Calculated properties

compound	symmetry	system	observed	theory	volume per atom [A^3/atom]
CdZn2HgSeTe3	Cm	-	-	PET-OMAD-S+D3(BJ) (machine-learned potential)	28.5
Al3Ga2Sb2As3	Cm	-	-	GGA-PBEsol	25.0
KCuTe	P63/mmc	-	volume = 28.57 Å³/atom (diffraction)	PBEsol+U	28.9
trigonal In3 Pd2	P3̄m1	(0001)-plane biaxial strain: -2.4%	-	TM	19.1